Simulation summary

crystal, symmetry, measured, theory, result
Bi6IrO12, R-3, -, DFT (r2SCAN), calculated smallest direct gap 0.71 eV
beta-ZrNCl, -, "smallest direct gap = 3.4 eV (at an unstated temperature, by optical absorption), band gap = 3.0 eV", hybrid DFT (HSE06), calculated smallest direct gap 3.18 eV; calculated band gap with SOC 2.73 eV